TaCo4Al in P-3m1, spins alternating (11-20) planes; DFT (LDA); density of states within about 0.4 eV of the Fermi level 1.271 states/eV per atom; spin polarisation near the Fermi level -11.99 %; largest spin moment on one atom 0.813 μB
Al3B3N5As in #156, on the lattice of Ga3B3N5As; revPBE (remark: doubtful); density of states within about 0.4 eV of the Fermi level 0.075 states/eV per atom
NbTa3N4 in #25; DFT-r2SCAN; density of states within about 0.4 eV of the Fermi level 0.148 states/eV per atom; energy relative to the Imm2 order 0.171 meV/atom
OsFeSr2O6 in #139; DFT-r2SCAN (remark: doubtful); density of states within about 0.4 eV of the Fermi level 0.262 states/eV per atom; largest spin moment on one atom 4.059 μB
Eu3Ni4In4 in I-43m; DFT-PBEsol; density of states within about 0.4 eV of the Fermi level 1.565 states/eV per atom; spin polarisation near the Fermi level 60.30 %; largest spin moment on one atom 6.563 μB
MnTe in R-3m; DFT (LDA); density of states within about 0.4 eV of the Fermi level 0.407 states/eV per atom; largest spin moment on one atom 3.802 μB [experiment: MnTe (P63/mmc): ordered moment 4.35 μB (single crystal, for Mn, single-crystal neutron diffraction at 90 K)]
Ni8SiGe3 in #187, at 12 GPa; DFT-r2SCAN; density of states within about 0.4 eV of the Fermi level 0.481 states/eV per atom
VZr3N4 in #221, +1% biaxial strain in the (001) plane; PW91; density of states within about 0.4 eV of the Fermi level 0.282 states/eV per atom; largest spin moment on one atom 1.878 μB
V3Ta5N8 in #42, +1.12% shear strain between [001] and [100]; DFT-r2SCAN; density of states within about 0.4 eV of the Fermi level 0.093 states/eV per atom; energy relative to the unstrained cell 0.940 meV/atom; shear stress 2.667 GPa
TiHfCN in Cm, +1.5% uniaxial strain along [010]; DFT-PBEsol; density of states within about 0.4 eV of the Fermi level 0.287 states/eV per atom; energy relative to the unstrained cell 3.388 meV/atom; uniaxial stress, positive in tension 6.830 GPa
NbTaS4 in #164, +2.4% uniaxial strain along [1-100]; optB88-vdW; density of states within about 0.4 eV of the Fermi level 0.495 states/eV per atom
SnW3S4Te4 in #156; PBE+D3(BJ) (remark: doubtful); density of states within about 0.4 eV of the Fermi level 0.193 states/eV per atom
Co5Ru in #164, -3.6% biaxial strain in the (0001) plane; DFT (LDA); density of states within about 0.4 eV of the Fermi level 1.161 states/eV per atom; spin polarisation near the Fermi level -23.47 %; largest spin moment on one atom 1.534 μB
V5B2Si T2 phase, -0.8% biaxial strain in the (100) plane; DFT (LDA); density of states within about 0.4 eV of the Fermi level 0.487 states/eV per atom
B6N5As in #8; r2SCAN+D3(BJ); density of states within about 0.4 eV of the Fermi level 0.108 states/eV per atom
TiSiC2 in #156, on the lattice of TaSiC2; DFT-r2SCAN; density of states within about 0.4 eV of the Fermi level 0.436 states/eV per atom